First-principles data

| formula | symmetry | system | functional | result | measured |
|---|---|---|---|---|---|
| ScGaTe₃ | P3m1 | keeping the ScInTe₃ lattice | r2SCAN+SOC | calculated energy gap 0.24 eV | - |
| MnCoB₂ | P2₁/m | - | PBEsol | net magnetic moment μ 0.46 μ_B/atom | Co0.5Mn0.5B (alloy, Pnma): saturation moment per atom 0.4245 μB (VSM) |